DFT results

Ag2HgSiSeS3 (Pc) by r2SCANh → volume per atom 23.1 A^3/atom
RhSbSe (P2_13) by r2SCAN+D4 → volume per atom 19.9 A^3/atom
CsErSe2 (R-3m) by HSEsol → volume per atom 30.7 A^3/atom
PtSbTe (P2_13) by DFT-r2SCAN → volume per atom 24.0 A^3/atom
Ti6Ge5 (Ibam) by DFT-r2SCAN → volume per atom 15.9 A^3/atom; vs experimental value: volume 16.00 Å³/atom (diffraction)
Pu2Si3 (Cmcm) by DFT-r2SCAN → volume per atom 20.2 A^3/atom
SrGeTeO6 (P312) by DFT-r2SCAN → volume per atom 13.5 A^3/atom; vs experimental value: volume 13.34 Å³/atom (diffraction)
AuAsO4 (C2/c) by r2SCAN+U → volume per atom 15.3 A^3/atom
InAl4Sb5 (Imm2) by r2SCAN+rVV10 → volume per atom 30.2 A^3/atom
Rb2CoCl5 (P4/mmm) by r2SCAN+U → volume per atom 29.7 A^3/atom
AgZn2F5 (Cmcm) by r2SCAN0 → volume per atom 12.8 A^3/atom
Pt5ZnP (P4/mmm) by DFT-r2SCAN → volume per atom 15.0 A^3/atom